Simulation summary

MgMoN2 (space group P6_3/mmc, No. 194), +0.5% axial strain in the [11-20] direction / PBEsol / mean atomic volume 9.6 Å3/atom; vs experiment: unstrained MgMoN2 (P63/mmc): volume 9.68 Å³/atom (298 K, diffraction)
MnVRh2 (space group P4/mmm) / SevenNet-l3i5 (machine-learned potential) (remark: not the ground state; doubtful: it relaxed to a cell whose proportions differ from the given one's by over 8%) / mean atomic volume 13.9 Å3/atom
GeClBr (space group C2/m, No. 12) / DD-PBE0 / calculated Eg 3.79 eV
ordered Hf0.5Ti0.5SnS4 (space group C2/m, No. 12) / r²SCAN / theoretical density 4.388 g/cm3 / average nearest-neighbor distance ⟨dNN⟩ 2.498 Å / length of lattice vector a 12.48 Å / unit-cell edge length b 7.337 Å / unit-cell parameter c 7.140 Å / cell angle beta (conventional cell) 123.5 °
Y2O3 (space group Pbcn, No. 60) / r²SCAN / energy per atom referenced to the Ia-3 structure 63.85 meV atom⁻¹
AgBGeS4 (space group I-4, No. 82) / vdW-DF2 / calculated Eg 1.34 eV
Pb7S2Se2Te3 (space group R-3m, No. 166) / optB88-vdW (remark: doubtful: it includes the strain energy of another functional's geometry) / heat of formation -0.59 eV per atom
In6Rh2Pt (space group P-3m1, No. 164) / SOGGA11 / mean atomic volume 22.1 Å3/atom
1T-MoSe2 / PBEsol / heat of formation -0.49 eV per atom; vs experiment: MoSe2 (P63/mmc): formation enthalpy -234.2 kJ/mol (powder, 298.15 K, fluorine-combustion calorimetry)
Ag2InSbSe4 (space group Cccm, No. 66) / r²SCAN / density of states within about 0.4 eV of the Fermi energy 0.199 states/eV per atom / energy relative to the ordered I-4m2 structure -11.38 meV atom⁻¹
ordered Mg0.8Zn0.2Se0.2Te0.8 (space group I-4m2, No. 119), in the Cd4ZnSeTe4 lattice / AM05 / calculated Eg 1.99 eV
PdAu3Sn6 (space group P3m1, No. 156) / r2SCAN+rVV10 (remark: doubtful: it includes the strain energy of another functional's geometry) / heat of formation -0.20 eV per atom
S (space group P2_1/c, No. 14), under 3 GPa / HSE06+D3 / length of lattice vector a 10.17 Å / unit-cell edge length b 6.975 Å / unit-cell parameter c 14.49 Å / theoretical density 2.408 g/cm3 / average nearest-neighbor distance ⟨dNN⟩ 2.025 Å / minimum first-shell distance around S 2.022 Å; vs experiment: S (rhombic α, Fddd) at ambient pressure: density 2.07 g/cm³ (293 K)
Pd2Pt6In (space group Imm2, No. 44), +0.75% equibiaxial strain in (100) / HSE06 / density of states within about 0.2 eV of the Fermi energy 0.724 states/eV per atom / energy relative to the unstrained structure 0.602 meV atom⁻¹ / mean in-plane stress σ∥ (positive = tensile) 0.762 GPa
CoPt6Fe5 (space group Cmmm, No. 65), under 7.5 GPa / PBEsol / maximum distance from Co to its first-shell neighbors 2.629 Å / (V − V0)/V0 -2.854 %
Nb5Ag (space group Cmmm), -0.8% uniaxial strain along [001] / PBEsol / mean atomic volume 17.3 Å3/atom
C9H8BrNO2 (space group P-1, No. 2), under 4 GPa / r2SCAN+D3(BJ) (remark: doubtful: the cell isn't fully relaxed) / mean atomic volume 8.6 Å3/atom; vs experiment: C9H8BrNO2 (P-1) at ambient pressure: volume 11.08 Å³/atom (296 K, diffraction)
InMgSb (space group R3m), -1.2% biaxial strain in the (0001) plane / PBEsol / density of states within about 0.2 eV of the Fermi energy 0.337 states/eV per atom / energy relative to the unstrained structure 1.193 meV atom⁻¹ / mean in-plane stress σ∥ (positive = tensile) -0.634 GPa
Pb2Sn3HgTe6 (space group C2/m, No. 12), -2.4% axial strain in the [010] direction / r²SCAN / calculated Eg 0.00 eV
Mo3Si5Ge (space group C2, No. 5) / r²SCAN / G_VRH 156.1 GPa / isotropic Young's modulus in the Voigt–Reuss–Hill (VRH) scheme 376.5 GPa / Poisson's ratio (Hill) 0.206 / polycrystalline P-wave velocity 7.870 km s⁻¹ / isotropic aggregate VS 4.790 km s⁻¹ / ΘD (elastic) 660.3 K
SrFeAlSe4 (space group P4/nbm, No. 125) / MACE-MPA-0 (machine-learned potential) / bulk modulus K 27 GPa
cubic double perovskite Ba2ZnWO6 / PBEsol / mean atomic volume 13.2 Å3/atom; vs experiment: volume 13.37 Å³/atom (diffraction)
PdAu3In6 (space group P3m1) / MACE-MPA-0 (machine-learned potential) / min. optical phonon freq. at Γ (imag. as negative) 28.63 cm⁻¹
CaOF (space group C2/m, No. 12) / PBEsol+D3(BJ)-ATM / ΘD (elastic) 527.6 K
Ge2SiN4 (space group I-42d, No. 122), +1% axial strain in the [001] direction / HSE06 / mean atomic volume 10.6 Å3/atom
Zr3NbIn2C2 (space group P3m1, No. 156) / PBEsol / density of states within about 0.2 eV of the Fermi energy 0.355 states/eV per atom / G_VRH 85.30 GPa / isotropic Young's modulus in the Voigt–Reuss–Hill (VRH) scheme 211.2 GPa / C11 242.8 GPa / C12 62.21 GPa / C13 91.60 GPa
S7O6F30 (space group R-3, No. 148) / DD-r2SCANH / calculated direct band gap 8.661 eV
SbAlCl6 (space group C2/m, No. 12) / PET-OMat-S+D3(BJ) (machine-learned potential) (remark: without LO-TO splitting) / highest Γ-point phonon frequency 557 cm⁻¹
CdHg7S5Se3 (space group P3m1) / PBEsol / heat of formation -0.23 eV per atom
Y2Ir2Co (space group Immm), at 15 GPa / PBEsol / density of states within about 0.2 eV of the Fermi energy 0.979 states/eV per atom / spin polarization near the Fermi level -44.20 % / max. atomic spin moment ms 0.854 Bohr magnetons / orbital magnetic moment of the most magnetic element 0.093 Bohr magnetons
P2SSe2 (space group C2/m, No. 12), under 0.5 GPa / rev-vdW-DF2 (remark: doubtful: the gap is so narrow that the bands may be inverted) / electron effective mass 0.13 mₑ
Cs2NaP (space group P6_3/mmc, No. 194) / SevenNet-0 (machine-learned potential) / G_VRH 7.18 GPa / isotropic Young's modulus in the Voigt–Reuss–Hill (VRH) scheme 18.81 GPa / C11 22.35 GPa / C12 11.68 GPa / C13 13.33 GPa / C33 29.45 GPa